DFT results

Crystal & Space group & Case & Theory & Volume [Å³ per atom] & experimental value \\
\hline
layered hexagonal AlN & P63/mmc & - & PBEsol & 9.8 & AlN (P63mc): volume = 10.43 Å³/atom (diffraction) \\
In6PNAs4 & Pmm2 & 1 + 1 superlattice & PBE+D3 & 26.1 & - \\
Mg2Zn2S2SeTe & P1 & 2 + 2 superlattice & PET-MAD-S 1.6 (machine-learned potential) & 24.2 & - \\
ordered PbSnSTe$_{0.5}$Se$_{0.5}$ & Pm, #6 & m/n superlattice, m = 1, n = 1 & PBE & 29.0 & - \\
Ni$_3$Sn$_2$BiSb & Pm, #6 & m/n superlattice, m = 2, n = 2 & PBEsol & 18.4 & - \\
In$_2$Al$_2$As$_2$BiSb & Pmm2, #25 & m/n superlattice, m = 1, n = 1 & PBEsol & 29.0 & - \\
NbGa3 & I4/mmm & - & PBE & 16.1 & volume = 15.65 Å³/atom (293 K, diffraction) \\
Cd2SSe & P-4m2 & - & Stillinger-Weber (force field) & 26.2 & - \\
hexagonal close-packed Zr & - & - & PBEsol & 22.4 & volume = 23.28 Å³/atom (diffraction) \\
ordered In$_{0.5}$Al$_{0.5}$As$_{0.75}$Sb$_{0.25}$ & C2, #5 & - & PBEsol & 26.9 & - \\
Hf$_2$NbWO$_8$ & P1, #1 & m/n superlattice, m = 2, n = 2 & MACE-MPA-0 (machine-learned potential) & 11.7 & - \\
diamond cubic Si & - & - & PBEsol & 20.0 & volume = 20.02 Å³/atom (298 K, diffraction) \\